Within PBE+rVV10L, the (11-20) facet of MgAl (R-3m) (9.2 Å film) is found to have a work function of 3.60 eV. The (11-20) facet of CuPt-ordered Ga<sub>2</sub>PAs (R3m) (8.0 Å film) was studied in HSE06@PBE, where its calculated band gap equals 1.81 eV. When bulk Ga2PAs (alloy, F-43m) is measured, the band gap is 2.0 eV (300 K). Within DFT (r2SCAN), the (100) surface of Ga2BAs3 (Imm2) (7.6 Å film) is found to have an ionization energy of 5.19 eV. Within hybrid DFT (HSE06), Dy<sub>2</sub>TaNbO<sub>8</sub> (P2) is found to have a largest spin moment on one atom of 4.938 μB.